First-principles data

Task: estimate the DFT (PBEsol) result for TiSi3O8 [Cmmm].
Answer: mass per unit volume 4.250 g/cc, average nearest-neighbor distance 1.792 Å, unit-cell parameter a 6.025 Å, b 6.121 Å, cell parameter along the c axis 5.511 Å and ⟨d⟩ from the Ti site to its 6 NNs 1.919 Å

Q: What does DFT (PBEsol) give for Li4MgPbO4 [C2/m]?
A: The mass per unit volume is 4.649 g/cc, the average nearest-neighbor distance is 1.967 Å, the unit-cell parameter a is 10.65 Å, the b is 3.519 Å, the cell parameter along the c axis is 6.439 Å and the lattice parameter β (conventional cell) is 106.9 °.

Task: estimate the DFT (PBE) result for TaLaCa2O6 [I4/m, tetragonal].
Answer: mass per unit volume 5.565 g/cc, average nearest-neighbor distance 2.137 Å, unit-cell parameter a 5.887 Å, cell parameter along the c axis 8.542 Å and ⟨d⟩ from the La site to its 6 NNs 2.359 Å

Q: What does DFT (PBE) give for spinel Rh2CdO4?
A: The mass per unit volume is 7.222 g/cc, the average nearest-neighbor distance is 2.090 Å, the unit-cell parameter a is 8.892 Å and the ⟨d⟩ from the Cd site to its 4 NNs is 2.215 Å.
As measured, it has a = 8.722 Å (powder, experimental value quoted from earlier work).

Q: What does DFT (PBE) give for In3I2Br [P-6m2]?
A: The mass per unit volume is 4.526 g/cc, the average nearest-neighbor distance is 3.440 Å, the unit-cell parameter a is 4.750 Å, the cell parameter along the c axis is 12.74 Å and the first-shell ⟨d⟩ at the In site is 3.511 Å.

Q: What does DFT (PBEsol) give for Al3NiRhCo [P3m1, trigonal]?
A: The mass per unit volume is 6.867 g/cc, the average nearest-neighbor distance is 2.476 Å, the unit-cell parameter a is 4.092 Å, the cell parameter along the c axis is 5.028 Å and the ⟨d⟩ from the Co site to its 14 NNs is 2.670 Å.

Q: What does DFT (PBEsol) give for Ga2Mn3Lu3Si [P-6, hexagonal] (AFM, alternating (0001) planes)?
A: The mass per unit volume is 9.161 g/cc and the average nearest-neighbor distance is 2.651 Å.

Q: What does DFT (PBEsol) give for Mg3Cd3SSe5 [P3m1, trigonal]?
A: The mass per unit volume is 4.356 g/cc, the average nearest-neighbor distance is 2.562 Å, the unit-cell parameter a is 4.234 Å, the cell parameter along the c axis is 20.55 Å and the ⟨d⟩ from the Mg site to its 4 NNs is 2.562 Å.

Task: estimate the DFT (PBE) result for MgSnN2 [P-6m2].
Answer: mass per unit volume 5.337 g/cc, average nearest-neighbor distance 2.158 Å, unit-cell parameter a 3.737 Å, cell parameter along the c axis 4.400 Å and ⟨d⟩ from the Sn site to its 5 NNs 2.175 Å

Q: What does DFT (PBE) give for cubic BaTiO3 [Pm-3m] (+2% biaxial strain in the (001) plane)?
A: The mass per unit volume is 5.752 g/cc, the average nearest-neighbor distance is 2.191 Å, the shortest Ba–X distance (X in the first shell) is 2.861 Å, the maximum distance from Ba to its first-shell neighbors is 2.909 Å and the strain perpendicular to the (001) plane is -1.372 %.
When unstrained BaTiO3 (cubic, Pm-3m) is measured, the density is 6.02 g/cm³.

Task: estimate the DFT (PBEsol) result for Ga3AlAs4 [R3m].
Answer: mass per unit volume 4.884 g/cc, average nearest-neighbor distance 2.453 Å, unit-cell parameter a 4.009 Å, cell parameter along the c axis 39.27 Å and ⟨d⟩ from the As site to its 4 NNs 2.455 Å

Task: estimate the DFT (PBEsol) result for InGaSb2 [P3m1, trigonal].
Answer: mass per unit volume 5.627 g/cc, average nearest-neighbor distance 2.698 Å, unit-cell parameter a 4.453 Å, cell parameter along the c axis 7.356 Å and ⟨d⟩ from the In site to its 4 NNs 2.788 Å